As measured, C16H8Br8GaS4Se8 (C2/c) has a = 38.506, b = 7.214, c = 13.084 Å (293 K, X-ray diffraction, on the paper's own axes).
Task: estimate the r2SCAN+D3(BJ) result for C16H8Br8GaS4Se8 in C2/c (+0.5% uniaxial strain along [001]).
Answer: a 38.40 angstrom, cell parameter along the b axis 7.144 angstrom, c lattice constant 13.10 angstrom, D_calc 3.270 g cm⁻³, mean NN distance 1.565 angstrom and minimum distance from C to its nearest neighbors 1.089 angstrom

Q: What does rev-vdW-DF2 give for Ta2MnS2Se4 in P3m1 (spins ferromagnetic)?
A: The a is 3.388 angstrom, the c lattice constant is 18.95 angstrom, the D_calc is 7.024 g cm⁻³ and the mean NN distance is 2.518 angstrom.

Q: What does r²SCAN give for SrIrNi in Imma (-0.8% uniaxial strain along [100])?
A: The a is 5.205 angstrom, the cell parameter along the b axis is 5.388 angstrom, the c lattice constant is 7.607 angstrom, the D_calc is 10.54 g cm⁻³, the mean NN distance is 2.783 angstrom and the minimum distance from Ni to its nearest neighbors is 2.669 angstrom.

Q: What does r²SCAN give for Ag12In3Au in Im-3m?
A: The a is 8.336 angstrom, the D_calc is 10.53 g cm⁻³ and the mean NN distance is 2.934 angstrom.

Q: What does rev-vdW-DF2 give for Mo4S2Se5Te in P3m1?
A: The a is 3.295 angstrom, the c lattice constant is 25.97 angstrom, the D_calc is 6.599 g cm⁻³ and the mean NN distance is 2.526 angstrom.

Q: What does r²SCAN give for Ga3BN3P in Cm (at 3 GPa)?
A: The a is 11.83 angstrom, the cell parameter along the b axis is 3.181 angstrom, the c lattice constant is 5.572 angstrom, the D_calc is 5.225 g cm⁻³, the mean NN distance is 1.821 angstrom and the minimum distance from P to its nearest neighbors is 1.929 angstrom.

Task: estimate the r²SCAN result for TaW5Mo in Fmm2.
Answer: a 3.179 angstrom, cell parameter along the b axis 4.511 angstrom, c lattice constant 31.46 angstrom, D_calc 17.61 g cm⁻³, mean NN distance 2.733 angstrom and minimum distance from Ta to its nearest neighbors 2.759 angstrom

Q: What does GGA-PBEsol give for MnIr2Al3 in P4/mmm?
A: The a is 2.948 angstrom, the c lattice constant is 8.970 angstrom, the D_calc is 11.09 g cm⁻³, the mean NN distance is 2.554 angstrom, the minimum distance from Al to its nearest neighbors is 2.531 angstrom and the d_max from Al to its first coordination shell is 3.050 angstrom.